the RPA on the volume (on r2SCAN's orbitals) predicts that monoclinic CuNbO₃ in C2/m, no. 12 has a volume by the RPA of 13.72 Å³ per atom. In experiments on it, the volume is 13.54 Å³/atom (diffraction).
r2SCAN gives Y5Sb4 in I4/m an energy of formation of -1.1 eV per atom.
r2SCAN gives the (100) surface of Lu2MnSe4 in Fd-3m an ionization potential of 5.7 eV.
r2SCAN gives orthorhombic AlSiS in Cmcm, no. 63 a density of 1.68 g/cm³, an energy above competing phases of 114 meV/atom and a cohesive energy of 4.31 eV/atom.
r2SCAN+U gives B-phase VO₂ a density of 4.03 g/cm³ and a states at Fermi level of 0.25 per eV per atom. As measured, VO2 (C2/m) has a density of 4.05 g/cm³ (VO2(B)).
r2SCAN+rVV10 gives the (001) surface of HfSe2S in P21/m a semilocal ionisation energy of 5.78 eV and a semilocal electron affinity of 5.40 eV.
the RPA on the spins' coupling (on r2SCAN+U's orbitals) predicts that Ac2Co2O3Se2 in I4/mmm has a lead of parallel spins by the RPA of -43 meV per magnetic atom.
r2SCAN predicts that hexagonal LaNi₂Al₃ in P6/mmm, no. 191 has an energy of formation of -0.6 eV per atom.
r2SCAN predicts that monoclinic SrMg₃GeN₄ in Cm, no. 8 has a theoretical band gap of 1.7 eV.
HSE06 gives rock-salt GaP in Fm3̄m, no. 225 a theoretical band gap of 0.0 eV. In experiments on GaP (cubic, F-43m), the band gap is 2.26 eV (300 K).
r2SCAN predicts that the (100) surface of Hf2NbIn in Fm-3m has a surface energy of 2.0 J/m².
HSE06 gives orthorhombic MgIn₂Cl₄ in Pbam, no. 55 a theoretical least direct gap of 2.22 eV.